We ran HSE06 on the (101) surface of alpha-CuAlBr4 (space group P-42c) (10.0 Å film) and found that its calculated E_g^dir is 4.278 eV. In experiments on bulk CuAlBr4 (P-42c), the optical gap is 4.39 eV (powder, diffuse reflectance onset). When the (11-20) surface of GaBNP (space group No. 156) (film thickness 6.4 Å) is calculated with PBEsol, the calculated E_g^dir is 1.513 eV. When Al3PAs2 (space group No. 186) is calculated with r²SCAN+D3(BJ), the calculated E_g^dir is 2.424 eV. We ran HSE12 on an ultrathin sheet of HfS2 (space group No. 166) (thickness of 4 layers) and found that its calculated E_g^dir is 3.183 eV. When the (010) surface of Zn4CdSe3Te2 (space group No. 44) (film thickness 4.2 Å) is calculated with HSE06, the calculated E_g^dir is 2.552 eV. When the (100) surface of CsAlH2 (space group Cmcm) (8.9 Å film) is calculated with r²SCAN+SOC, the calculated E_g^dir is 0.332 eV. When the (100) surface of Ga2In3P5 (space group No. 119) (film thickness 4.0 Å) is calculated with HSE06, the calculated E_g^dir is 2.234 eV. When an ultrathin sheet of Bi5SbS2Te7 (space group No. 8) (1-layer slab) is calculated with r²SCAN+D3(BJ), the calculated E_g^dir is 1.236 eV. We ran vdW-DF3-opt1 on the (11-20) surface of Zn2HgS2Se (space group No. 160) (film thickness 7.9 Å) and found that its calculated E_g^dir is 1.387 eV. We ran HSE06 on a (010) film of ScBiS2 (about 7 Å thick ({11-20} on the underlying hexagonal axes), with La for the outermost Sc) (remark: doubtful: the cells may differ in a second way, such as a distortion that only some of them made, so their differences needn't come from the stated change) and found that its calculated E_g^dir is 0.401 eV. We ran HSE06 on the (110) surface of Ba4P2O (space group Cmce) (9.7 Å film) and found that its calculated E_g^dir is 1.447 eV. We ran PBEsol on the (110) surface of chalcopyrite BeGeN2 (film thickness 7.4 Å) and found that its calculated E_g^dir is 1.779 eV. Experiment gives bulk BeGeN2 (Pmc21) a band gap of 4.9 eV (powder, diffuse reflectance). When AlIn4P4Sb (space group No. 44) is calculated with HSE06, the calculated E_g^dir is 0.992 eV. When the (100) surface of CsAsF4 (space group No. 5) (film thickness 19.0 Å) is calculated with BLYP, the calculated E_g^dir is 4.923 eV. We ran HISS on a (010)-cut slab of InCuS2 (roughly 8 angstroms thick, using the ordered phase's crystallographic axes, outermost sulfur atoms replaced by oxygen) and found that its calculated E_g^dir is 1.947 eV. When the (100) surface of HgCd2Se2Te (space group No. 44) (film thickness 11.0 Å) is calculated with HSE12+SOC, the calculated E_g^dir is 1.632 eV. We ran HSE06 on the (110) surface of HgCu2SiS2Se2 (space group No. 42) (film thickness 13.9 Å) and found that its calculated E_g^dir is 0.829 eV. When an ultrathin sheet of CoI3 (space group No. 12) (thickness of 3 layers) is calculated with LDA, the calculated E_g^dir is 0.567 eV. When the (110) surface of La2NSeF (space group No. 12) (film thickness 7.6 Å) is calculated with HISS (remark: doubtful: the cells may differ in a second way, such as a distortion that only some of them made, so their differences needn't come from the stated change), the calculated E_g^dir is 3.050 eV. We ran HSE06+D3 on 3R-InSe and found that its calculated E_g^dir is 1.220 eV and its direction-averaged hole mass m_h (harmonic mean) is 0.278 m_0. Measurements on it find a smallest direct gap of 1.35 eV (rhombohedral) and a hole mass of 0.73 m_e (γ, in the basal plane, photoluminescence). When the (010) surface of Al2Ga3PAs4 (space group No. 8) (film thickness 4.0 Å) is calculated with WC, the calculated E_g^dir is 1.890 eV. We ran r2SCAN on AlN (space group No. 136) and found that its calculated E_g^dir is 4.492 eV. Experiment gives AlN (F-43m) a smallest direct gap of 5.93 eV (film, spectroscopic ellipsometry). We ran HSE06+D3 on TiHf3S4Se4 (space group No. 6) and found that its calculated E_g^dir is 1.121 eV. When the (110) surface of Li2BrI (space group No. 122) (film thickness 8.6 Å) is calculated with HSEsol, the calculated E_g^dir is 5.543 eV.